| Formula | Symmetry | System | Theory | Remark | Result | experimental value |
|---|---|---|---|---|---|---|
| rhombohedral ordered In1.25Ga0.75NAs | R3m, rhombohedral | - | PET-MAD-S 1.6 (machine-learned potential) | - | bulk modulus B 87 GPa | - |
| VPd3 | Pm-3m | - | WC | doubtful | mean magnitude of the group velocity on the Fermi surface 2.084 10⁵ m/s | - |
| CaWMnP2 | I-4m2 | - | MVS | - | near-Fermi-level density of states (DOS, window half-width ≈ 0.2 eV) 0.475 states/eV per atom; spin polarization P close to the Fermi level -16.24 %; maximum local spin moment 3.128 Bohr magnetons | - |
| 2H-WTe2 | P63/mmc | - | LAK | - | strong-absorption onset (α = 10 μm⁻¹) 1.517 eV; optical reflectance for 589 nm light 40.60 %; refractive index at 589 nm 4.239; k (589 nm) 1.048; refractive index at 193 nm 1.429; k (193 nm) 2.230 | - |
| rhombohedral Y3As2 | R-3m, rhombohedral | - | DFT-LDA | - | bulk modulus B 63 GPa | - |
| BaCa2Cu2Ga2 | R-3m | - | DFT (r2SCAN) | - | near-Fermi-level density of states (DOS, window half-width ≈ 0.2 eV) 0.698 states/eV per atom | - |
| orthorhombic MoIr | Pnma, orthorhombic | -3% uniaxial strain along [001] | PET-OMAD-S (machine-learned potential) | - | average volume per atom 14 Å3/atom | unstrained MoIr (Pmma): volume 14.64 Å³/atom (diffraction) |
| WReS4 | - | two-dimensional (2D) nanosheet | WC | - | near-Fermi-level density of states (DOS, window half-width ≈ 0.2 eV) 0.571 states/eV per atom | - |
| tetragonal AlB4N5 | I-4m2, tetragonal | - | RS-DDH | - | calculated VBM–CBM gap 5.3 eV | - |
| ε-InSe | P-6m2, hexagonal | +2.4% uniaxial strain along [11-20] | r2SCAN+D3(BJ) | - | strain energy 2.978 meV/atom; applied uniaxial stress (σ > 0 for tension) 1.343 GPa | - |
| tetragonal KCu4S3 | P4/mmm, tetragonal | -2% biaxial strain in the (001) plane | hybrid DFT (HSE06) | - | calculated VBM–CBM gap 0.0 eV | unstrained KCu4S3 (P4/mmm): band gap 0 eV (metallic, no gap) |
| tetragonal BaCaMnCoO5 | I4/mmm, tetragonal | +2% uniaxial strain along [001], other dimensions held | DFT (PBEsol) | doubtful | strain energy 2.593 meV/atom; applied uniaxial stress (σ > 0 for tension) 3.755 GPa | - |
| tetragonal Ba2MnTeO6 | P4/mmm, tetragonal | P4/mmm order with 33% unlike pairs | DFT (r2SCAN) | - | magnetic moment 0.4 μB/atom | - |
| rhombohedral Co5NiO8 | R3m, rhombohedral | - | PBE+U | - | unit-cell edge length a 5.730 Å; lattice constant c 14.21 Å | - |
| Cs2Ag2ZrSe4 | P1 | - | DFT (PBEsol) | - | E_form -0.9 eV atom⁻¹ | - |
| orthorhombic ordered Al2Se2Te0.5S0.5 | Pmm2, orthorhombic | -1.5% biaxial strain in the (100) plane | HLE17 | - | calculated VBM–CBM gap 2.9 eV | - |
| Be2SbN3 | Cmc21 | - | hybrid DFT (HSE06) | - | calculated minimum vertical band gap 3.234 eV | - |
| monoclinic ordered HgSe0.75S0.25 | Pm, monoclinic | - | DFT-LDA | - | median optical transition energy 3.704 eV | - |
| monoclinic C6Cl4S6Fe2 | C2/m, monoclinic | at 2 GPa | r2SCAN+rVV10 | - | average volume per atom 22 Å3/atom | - |
| monoclinic ordered GaSn0.5Ge0.5SbTe4 | Pm, monoclinic | - | r2SCAN+rVV10 | - | E_form -0.2 eV atom⁻¹ | - |
| Re2MoSe4Te2 | P3m1 | - | rVV10 | - | near-Fermi-level density of states (DOS, window half-width ≈ 0.2 eV) 0.632 states/eV per atom | - |
| rhombohedral La2GeCl2 | R-3m, rhombohedral | +0.8% biaxial strain in the (0001) plane | HSE06+D3 | - | relative change in the (0001) interplanar spacing -0.588 % | - |
| Nb2Si3C5 | I-4m2 | - | TM | - | near-Fermi-level density of states (DOS, window half-width ≈ 0.2 eV) 0.262 states/eV per atom | - |
| CoNi2In3 | P4/mmm | - | LAK | - | near-Fermi-level density of states (DOS, window half-width ≈ 0.2 eV) 0.387 states/eV per atom; spin polarization P close to the Fermi level -19.93 %; maximum local spin moment 1.467 Bohr magnetons | - |